PW91 predicts that shandite Rh3Sn2S2 (space group R-3m) has a cell volume per atom of 18 Å^3/atom. PET-OMat-S (machine-learned potential) predicts that MoWSi4 (space group Cmmm) has a cell volume per atom of 14 Å^3/atom. PW91 gives rock salt barium selenide (space group Fm3̄m, cubic) (pressure: 4 GPa) a cell volume per atom of 33 Å^3/atom. Experiment gives BaSe (Fm-3m) at ambient pressure a volume of 35.94 Å³/atom (diffraction). revPBE+D3 predicts that RbO (rubidium oxide) (space group P6₃/mmc, hexagonal) (remark: doubtful: it relaxed to a cell whose proportions differ from the given one's by over 8%) has a cell volume per atom of 22 Å^3/atom. r2SCAN gives Au (space group Fm-3m) (+3% biaxial strain in the (110) plane) a cell volume per atom of 18 Å^3/atom. In experiments on unstrained Au (Fm-3m), the volume is 16.88 Å³/atom (293 K, diffraction). PBEsol gives lanthanum yttrium oxide (space group P6̄m2, hexagonal) a cell volume per atom of 20 Å^3/atom. PW91 gives Ni3Sn-type ZrNi₃ a cell volume per atom of 13 Å^3/atom. Measurements on it find a volume of 13.13 Å³/atom (diffraction). PET-OMAD-S (machine-learned potential) gives germanium carbide (space group R3̄m, rhombohedral) (+2.4% [0001] uniaxial strain) a cell volume per atom of 12 Å^3/atom.